DFT results

| compound | space group | case | functional | remark | result | lab value |
|---|---|---|---|---|---|---|
| tetragonal Rb2NaBiCl6 | P4/mmm, no. 123 | +2% biaxial strain in the (001) plane, other dimensions held | PET-OMAD-S+D3(BJ) (machine-learned potential) | - | energy relative to the unstrained cell 5.427 meV/atom; mean in-plane stress, positive in tension 1.313 GPa | - |
| Ni-diopside (CaNiSi2O6) | - | +2% uniaxial strain along [001] | PBE+U | - | net magnetic moment 0.2 μB per atom | - |
| tetragonal Zn4Bi2S | P4/mmm, no. 123 | - | MACE-MPA-0 (machine-learned potential) | - | elastic constant C11 74.12 GPa; elastic constant C12 24.77 GPa; elastic constant C13 20.24 GPa; elastic constant C33 96.70 GPa; elastic constant C44 7.48 GPa | - |
| monoclinic Ge2SiN4 | P2_1/m, no. 11 | +3% biaxial strain in the (001) plane, other dimensions held | DFT (LDA) | - | calculated smallest direct gap 2.553 eV | - |
| Sc3GaN4 | P4/mmm | on the lattice of Sc3InN4 | DFT-r2SCAN | - | calculated smallest direct gap 0.755 eV | - |
| anatase-type SnO2 | I4_1/amd, no. 141 | -1.5% biaxial strain in the (100) plane | DFT-PBEsol | - | mean electron effective mass 0.23 electron masses | unstrained SnO2 (P42/mnm): electron mass 0.3 m_e (density-of-states) |
| cubic BaTiO3 | Pm-3m | -1% uniaxial strain along [001] | revPBE | doubtful | hole mass (harmonic mean over directions) 1.116 m_e | - |
| cubic Co3Te4 | Fd-3m, no. 227 | - | MACE-MPA-0 (machine-learned potential) | - | bulk modulus 90 GPa | - |
| LiCdAuSn | F-43m | - | DFT (LDA) | - | calculated band gap 0.0 eV | - |
| orthorhombic TaW | Cmmm, no. 65 | - | DFT-r2SCAN | - | volume 17 Å³ per atom | - |
| monoclinic Al2B3N4P | Cm, no. 8 | at 1.5 GPa | DFT (LDA) | - | volume 10 Å³ per atom | - |
| Fe2GaAs | P21 | +1% biaxial strain in the (001) plane | DFT (LDA) | - | lattice constant a 4.587 Å; lattice constant b 4.585 Å; lattice constant c 4.543 Å; density 8.917 g/cm³; mean distance to the nearest neighbour 2.311 Å; shortest distance from Ga to its first shell of neighbours 2.377 Å | - |
| SbVSe4 | - | isolated sheet, on the lattice of SbNbSe4 | DFT-PBE | doubtful | net magnetic moment 0.1 μB per atom | - |
| orthorhombic PdNi3 | Pmmm, no. 47 | - | BLYP | - | net magnetic moment 0.5 μB per atom | Ni0.75Pd0.25 (alloy, Fm-3m): saturation moment per atom 0.59 μB |
| cubic WO3 | - | -4.5% uniaxial strain along [001] | DFT-r2SCAN | doubtful | lowest optical phonon at the zone centre (negative if imaginary) -378.9 cm⁻¹ | - |
| Pd6Si2Ge | P-62c | - | revTPSS | doubtful: it includes the strain energy of another functional's geometry | energy relative to the P-6 order 4.448 meV/atom | - |